- TaAl3 (Pm-3m): r²SCAN volume 16 Å³ per atom; vs lab value: TaAl3 (I4/mmm): volume 15.75 Å³/atom (293 K, diffraction)
- orthorhombic Ba$_3$Y (Cmmm): r²SCAN volume 53 Å³ per atom
- monoclinic YZnIn$_2$ (C2/m): HSEsol+SOC D(E) averaged from about 0.4 eV below to about 0.4 eV above E$_F$ 0.280 states/eV per atom
- 3R-MoSe2 (R3m), +2.4% biaxial strain in the (0001) plane: r2SCAN+D3(BJ) strain energy 15.34 meV/atom, average of the two in-plane principal stresses (tension taken as positive) 4.985 GPa
- trigonal Ba$_3$P$_2$O$_2$Se$_6$ (P-3m1): r²SCAN softest optical mode frequency at q = 0 (negative if unstable) -31.17 1/cm, orientationally averaged electronic relative permittivity ε$_r$,∞ 4.612, directionally averaged long-wavelength refractive index 2.147
- Cu2MgSiSe2Te2 (C2): DFT-LDA electron effective mass 0.10 m₀
- monoclinic ScInAl$_2$N$_4$ (P2/m), -1% isotropic strain within the (001) plane: r²SCAN strain energy 3.806 meV/atom, average of the two in-plane principal stresses (tension taken as positive) -5.801 GPa
- orthorhombic Ag$_2$Bi$_2$SeSF$_4$ (Amm2): r²SCAN highest zone-center phonon frequency of the computed cell 387.8 1/cm
- tetragonal K$_2$RbPS$_4$ (I-42m): SOGGA volume 30 Å³ per atom
- monoclinic Au$_2$Ga$_2$P$_2$SbAs (P2): DFT-LDA heat of formation 0.0 eV/atom
- cubic NbIrNiAl (F-43m): RPA@PBEsol (remark: doubtful: it includes the strain energy of another functional's geometry) heat of formation -0.5 eV/atom
- tetragonal LuScIn$_2$N$_4$ (I4/mmm), external pressure of 8 GPa: GGA-PBEsol volume 12 Å³ per atom
- trigonal YZrSnC (P-3m1), at the lattice parameters of ScZrSnC: r2SCAN+SOC D(E) averaged from about 0.2 eV below to about 0.2 eV above E$_F$ 0.329 states/eV per atom
- trigonal SrMgCu$_2$Si$_2$ (P-3m1): PET-OMat-S (machine-learned potential) volume 19 Å³ per atom
- orthorhombic Zn$_2$Cd$_2$SeTe$_3$ (Amm2): HISS+SOC calculated VBM–CBM gap 1.4 eV
- tetragonal Y$_2$O$_2$ClBr (P4mm): MACE-MPA-0 (machine-learned potential) (remark: doubtful: it relaxed to a cell whose proportions differ from the given one's by over 8%) heat of formation -3.1 eV/atom
- ZnTe: r²SCAN volume 29 Å³ per atom; vs lab value: volume 28.22 Å³/atom (diffraction)
- tetragonal CaLuRh$_2$ (P4/mmm): PET-OMat-S (machine-learned potential) bulk modulus K 83 GPa
- trigonal ordered MoS$_{0.5}$Te$_{1.5}$ (P-3m1), -2% isotropic strain within the (0001) plane: BEEF-vdW strain energy 10.45 meV/atom, average of the two in-plane principal stresses (tension taken as positive) -3.357 GPa
- orthorhombic Ta$_2$ZnAl (Amm2), (001) plane strained biaxially by +3%, remaining dimensions unchanged: PET-MAD-S 1.6 (machine-learned potential) softest optical mode frequency at q = 0 (negative if unstable) 72.57 1/cm
- BeSe (P63/mmc): rev-vdW-DF2 total energy per atom referenced to the zinc-blende (B3) structure 489.8 meV/atom
- triclinic Sc$_4$Co (P-1): r²SCAN unit cell dimension a 3.220 Å, b 5.917 Å, cell parameter along the c axis 5.920 Å, density ρ 3.795 g/cc, average nearest-neighbour interatomic distance 2.692 Å, mean separation ⟨d⟩ between cobalt and its 8 closest neighbors 2.693 Å
- ScGaAl2N4 (Cmmm): HSE calculated VBM–CBM gap 3.5 eV
- monoclinic SnPbS$_2$ (Pm): DFT-LDA volume 24 Å³ per atom
- rhombohedral CdGa$_4$Sb$_4$Te (R3m): PET-OMat-S+D3(BJ) (machine-learned potential) elastic stiffness constant C$_{44}$ 20.40 GPa, Hill-averaged Poisson ratio 0.282, aggregate compressional wave velocity V$_P$ 3.755 km s⁻¹, v$_t$ (polycrystal) 2.070 km s⁻¹, Debye temperature from elastic wave velocities 221.3 K
- tetragonal HfV$_2$Ga$_4$ (I4/mmm): r²SCAN volume 15 Å³ per atom
- triclinic H$_2$ScBr$_5$ (P1): MGGAC calculated minimum direct band gap 3.658 eV
- orthorhombic La$_2$ScGe$_2$ (Immm): r²SCAN D(E) averaged from about 0.2 eV below to about 0.2 eV above E$_F$ 0.867 states/eV per atom, direction-averaged Drude plasma frequency 2.715 eV, ρ × λ (directional average) 23.36 10⁻¹⁶ Ω m²
- rhombohedral ordered Ge$_{0.125}$Si$_{0.875}$C (R3m): PET-OMat-S+D3(BJ) (machine-learned potential) Voigt–Reuss–Hill shear modulus 182.2 GPa, E$_{VRH}$ 426.6 GPa, elastic stiffness constant C$_{11}$ 482.0 GPa, elastic stiffness constant C$_{12}$ 108.8 GPa, elastic stiffness constant C$_{13}$ 56.32 GPa, elastic stiffness constant C$_{33}$ 534.4 GPa
- orthorhombic Ta$_2$Al$_3$Pb (Fmmm): DFT-LDA calculated VBM–CBM gap 0.0 eV
- tetragonal YPtP$_2$ (I-4m2): r²SCAN volume 19 Å³ per atom
- cubic TiOsAl$_2$ (F-43m): r²SCAN unit cell dimension a 6.123 Å, density ρ 8.450 g/cc, average nearest-neighbour interatomic distance 2.651 Å